Calculated properties

compound	symmetry	system	experimental value	theory	remark	result
MnS$_{2}$ (manganese sulfide)	Pm, monoclinic	neutral sulfur interstitial, 24-atom supercell	-	r2SCAN+rVV10	-	mean density of states in a window of roughly ±0.4 eV centred on E$_{F}$ 0.167 states/eV per atom; total spin moment per cell 0.001 μB; largest on-site spin moment 3.005 μB
SnGeSi$_{4}$N$_{8}$	Pm, monoclinic	-	-	GFN1-xTB (tight binding)	doubtful	conduction-band effective mass 1.65 m_e
In$_{2}$Ga$_{2}$P$_{3}$Sb	Pm, monoclinic	arsenic dopant on an antimony site, on 1 of 4 sublattice sites	-	hybrid DFT (HSE06)	doubtful: it includes the strain energy of another functional's geometry	ΔE$_{sub}$ -1.0 eV
HfZr$_{3}$C$_{2}$S$_{2}$	P3m1, trigonal	-	-	DFT (r2SCAN)	-	lattice parameter a 3.414 angstrom; cell length c 12.15 angstrom
I	C2, monoclinic	neutral single vacancy (site 1 of 4), 24-atom supercell, elemental reference states	-	DFT (LDA)	doubtful: it includes the strain energy of another functional's geometry	ΔE$_{f}$ 1.4 eV
V$_{6}$RhPt intermetallic	Pm$\bar{3}$, cubic	palladium dopant on a rhodium site, on 1 of 4 sublattice sites	-	DFT (PBEsol)	-	mean density of states in a window of roughly ±0.4 eV centred on E$_{F}$ 1.160 states/eV per atom
HfCoGe (hafnium cobalt germanide)	Pnma, orthorhombic	(100) face, 16.0 Å thick	-	TM	-	vacuum work function 4.7 eV
alpha-cristobalite GeO2	P41212	-	GeO2 (rutile, P42/mnm): band gap 4.68 eV (10 K, optical absorption)	DFT (PBEsol)	-	calculated widest DOS gap near the Fermi level E$_{F}$ 3.376 eV; calculated energy gap between occupied and unoccupied states 3.376 eV
CsMgTlTe2	C2/m	(010) surface, 4.7 Å film	-	DFT (PBEsol)	-	average nearest-neighbour interatomic distance 2.981 angstrom; slab thickness between the outermost nuclei 3.406 angstrom; shortest interatomic contact 2.691 angstrom
MgNi$_{3}$ intermetallic	P6$_{3}$/mmc, hexagonal	(10$\bar{1}$0) face, 8.9 Å thick	-	DFT (r2SCAN)	-	mean density of states in a window of roughly ±0.2 eV centred on E$_{F}$ 0.775 states/eV per atom; spin polarization near the Fermi level -54.80 %; largest on-site spin moment 0.680 μB
BaPbSn2O6	Pmm2	neutral Ba interstitial, 40-atom cell, from the pure elements	-	r2SCAN+D3(BJ)	doubtful: it includes the strain energy of another functional's geometry	ΔE$_{f}$ 5.0 eV
CsC$_{2}$O$_{2}$	C2/m, monoclinic	-	-	hybrid DFT (HSE06)	doubtful: it relaxed to a cell whose proportions differ from the given one's by over 8%	calculated widest DOS gap near the Fermi level E$_{F}$ 4.283 eV; calculated energy gap between occupied and unoccupied states 4.283 eV
AgCu$_{6}$ intermetallic	Immm, orthorhombic	(100) face, 3.9 Å thick	-	hybrid DFT (HSE06)	-	mean density of states in a window of roughly ±0.2 eV centred on E$_{F}$ 0.248 states/eV per atom
ScSbTe	I4/mmm, tetragonal	bromine dopant on a tellurium site, on 1 of 10 sublattice sites	-	PET-MAD-S 1.6 (machine-learned potential)	-	ΔE$_{sub}$ -0.7 eV
AlB$_{4}$P$_{3}$As$_{2}$	R3m, rhombohedral	antimony dopant on a phosphorus site (site 1 of 3), on 1 of 12 sublattice sites	-	SG4	-	calculated energy gap between occupied and unoccupied states 0.048 eV
Na$_{2}$BaMgP$_{2}$O$_{8}$	P$\bar{3}$, trigonal	nitrogen dopant on an oxygen site (5-fold site), on 1 of 24 sublattice sites	-	DFT (r2SCAN)	-	total spin moment per cell 1 μB; largest on-site spin moment 0.549 μB